DFT results

When a dilute Si solute in TiW7 in Im-3m is calculated with r2SCAN (remark: it replaces W; with a chemical potential of -0.02 eV for the replaced atom), the solution energy referenced to the solute's elemental chemical potential is 0.36 eV.

When the (Li_Mg–Sc_Mg) defect complex in magnesia (MgO) is calculated with r2SCAN, the E_bind (> 0 is attractive) for Li_Mg[-1] + Sc_Mg[+1] -> (Li_Mg-Sc_Mg)[0] is 0.54 eV.

When a neutral B vacancy in Ni3B in Pnma (B-rich) is calculated with r2SCAN, the E_f is 1.9 eV.

When the (10-11) surface of InGaO2 in R-3m (ending in half a plane of O over In and, on the other side, ending in half a plane of O over Ga) is calculated with r2SCAN, the average surface energy of the two slab faces is 1.08 J/m2 and the average isotropic surface stress (positive = tensile) is 0.4 N/m.

When the (Zr_Hf–V_Hf) defect complex in ferroelectric orthorhombic hafnium dioxide is calculated with PBE0 (remark: the host may rearrange around Zr_Hf–v_Hf(-1); Zr_Hf–v_Hf can rearrange into a lower defect; the host may rearrange around v_Hf(-1); v_Hf can rearrange into a lower defect), the E_bind (> 0 is attractive) for Zr_Hf[0] + V_Hf[-1] -> (Zr_Hf-V_Hf)[-1] is 0.04 eV.

When the (101) surface of anatase TiO2 in I41/amd (ending in O over Ti) is calculated with r2SCAN, the direction-averaged surface stress (tensile positive) is 1.9 N/m.

We ran r²SCAN+rVV10 on cinnabar (mercuric sulfide) and found that its theoretical spin-orbit-corrected direct band-gap energy is 1.69 eV. Experiment gives it a band gap of 2.0 eV.

We ran r²SCAN+rVV10 with HSE06 band edges on V_Mg in Mg2Al2S5 in No. 164 (at the allowed chemical potentials that minimize its formation energy) (remark: further charges may be stable) and found that its charge-state +4 formation energy (EF at the VB maximum) is 1.48 eV, its charge-state +3 formation energy (EF at the VB maximum) is 1.30 eV, its charge-state +2 formation energy (EF at the VB maximum) is 1.36 eV, its charge-state 0 formation energy (EF at the VB maximum) is 2.50 eV, its charge-state -1 formation energy (EF at the VB maximum) is 3.10 eV and its charge-state -2 formation energy (EF at the VB maximum) is 4.41 eV.

We ran r²SCAN+U on a SrNi2(PO4)2·2H2O(20-1) slab in No. 12 (half a layer of SrNi2 termination above 2 O) and found that its energy of the lowest unoccupied surface state below the CBM is 1.21 eV and its direction-averaged surface stress (tensile positive) is -0.1 N/m.

We ran r²SCAN+rVV10 with HSE06 band edges on Ni_W in 3R-tungsten(IV) selenide in No. 160 and found that its number of unpaired electrons (q = +1) is 1.

We ran r²SCAN with HSE06 band edges on V_O in double perovskite strontium zinc tungstate in No. 14 (Wyckoff 4e, x = 0.31, y = 0.24, z = 0.03) (remark: further charges may be stable; The perfect crystal gains by a distortion that a defect or a carrier set off in another calculation, so it is probably unstable at 0 K, and these numbers are for the undistorted form) and found that its 0–0 transition energy for hole capture starting from charge state 0 is 3.55 eV, its relaxation energy for hole capture in charge state 0 is 1.52 eV, its average phonon energy ⟨ħω⟩ for hole trapping at a defect of charge 0 is 40 meV, its lower-bound Huang-Rhys factor for capture of a hole by the defect with charge 0 is 38.2, its classical hole capture barrier from the configuration coordinate diagram (initial charge 0) is 0.67 eV and its PL band maximum ħω_max for radiative capture of a VBM hole in charge state 0 is 2.03 eV.

We ran r²SCAN with HSE06 band edges on Si on In's site in Ca3In2Si3O12 in Ia-3d (remark: further charges may be stable) and found that its number of unpaired electrons (q = +1) is 0.00 and its number of unpaired electrons (q = 0) is 1.